Simulation summary

Crystal, Symmetry, Case, Functional, Remark, Result, observed
Ba3Sn2O7, No. 65, -1.6% biaxial strain in the (100) plane, DFT (PBEsol), -, volume per atom 15.1 Å3/atom, -
Ti6CrNi5, No. 65, -, hybrid DFT (HSE06), -, E_f -0.19 eV per atom, -
La2FeCoO6, R-3, -, DFT-LDA, -, calculated energy gap 0.15 eV, -
C26H18N4Ni, No. 36, at 4.5 GPa, DFT-LDA, -, CBM effective mass 1.90 m₀, -
TiNb3Ga4, No. 25, +2% biaxial strain in the (001) plane, r2SCAN+SOC, -, DOS near EF (about ±0.2 eV) 0.425 states/eV per atom, -
FeCoPt, P63/mmc, at 6 GPa, PBEsol+SOC, -, DOS near EF (about ±0.2 eV) 0.554 states/eV per atom; largest local magnetic moment (spin contribution) 2.731 μ_B; largest orbital moment magnitude on any atom 0.092 μ_B, -
BaZnO2, No. 152, -1% uniaxial strain along [0001], hybrid DFT (HSE06), -, volume per atom 16.8 Å3/atom, unstrained BaZnO2 (P3121): volume = 16.84 Å³/atom (diffraction)
NiSi, No. 15, -, DFT (r2SCAN), -, E_f -0.28 eV per atom, NiSi (Pnma): formation enthalpy = -0.447 eV/atom
Ta2Nb3, I4/mmm, on the lattice of Ta2Mo3, hybrid DFT (HSE06), -, elastic constant C33 383.4 GPa; elastic constant C44 51.03 GPa; Poisson's ratio νH in the Hill approximation 0.393; longitudinal wave speed cL in a polycrystal 5.174 km/s; isotropic aggregate VS 2.172 km/s; Debye temperature (elastic) 288.4 K, "unstrained Nb0.6Ta0.4 (alloy, Im-3m): Debye temperature = 260 K"
Cs2MnBr4, No. 139, on the lattice of Cs2MnCl4, DFT (PBEsol), -, net spin moment 0.71 Bohr magnetons per atom, -
MnTaNb, No. 156, -, RPA@r2SCAN, doubtful: it includes the strain energy of another functional's geometry, E_f 0.02 eV per atom, -
BeHgPbSe4, No. 39, -, DFT (r2SCAN), -, mass density 6.376 g cm⁻³; nearest-neighbor distance averaged over all atoms 2.348 Å; lattice constant a 8.418 Å; cell length b 8.465 Å; lattice parameter c 10.71 Å, -
CdO, No. 225, -, DFT (r2SCAN), -, volume per atom 13.2 Å3/atom, volume = 12.94 Å³/atom (diffraction)
ZnO2, No. 136, -, DFT (PBEsol), -, DOS near EF (about ±0.2 eV) 0.931 states/eV per atom; Hill shear modulus 24.10 GPa; Hill Young's modulus EH 67.72 GPa; ΔE relative to Pa-3 522.4 meV per atom; Poisson's ratio νH in the Hill approximation 0.405, -
Lu6UO12, No. 148, -, HISS, -, calculated energy gap 4.51 eV, -
GaAl3BAs5, R3m, R3m order with 21% unlike pairs, DFT (r2SCAN), -, direction-averaged hole mass mh (harmonic mean) 0.209 m₀; energy measured from that of the R3m ordering with an unlike-pair fraction of 14% 5.703 meV per atom, -
Li3AgI4, No. 7, -, PBEsol+D3(BJ), doubtful: it includes the strain energy of another functional's geometry, relative energy E_rel (reference: I-42m ordering) -0.043 meV per atom, -
Cd3CaO4, No. 65, +1% biaxial strain in the (001) plane, PET-MAD-S 1.6 (machine-learned potential), -, strain energy 1.806 meV per atom; mean in-plane normal stress in the tension-positive convention 2.150 GPa, -
SiZrGe2O8, P-42m, -, DFT (r2SCAN), -, volume per atom 9.9 Å3/atom, -
Pb3Si4C2Ge5, R3m, -, DFT (r2SCAN), -, DOS near EF (about ±0.4 eV) 0.178 states/eV per atom, -
Na2YSbO4, P2/m, -, MACE-MPA-0 (machine-learned potential), -, min. optical phonon freq. at Γ (imag. as negative) -188.6 1/cm, -
PbHOBr, No. 186, -, DFT (r2SCAN), -, volume per atom 20.2 Å3/atom, -
MgCu2TiTe4, No. 121, -, DFT (r2SCAN), doubtful, CBM effective mass 0.64 m₀, -
InGa4Al2Sb7, No. 160, -4.5% biaxial strain in the (0001) plane, DFT (PBEsol), -, strain energy 45.55 meV per atom; mean in-plane normal stress in the tension-positive convention -5.666 GPa, -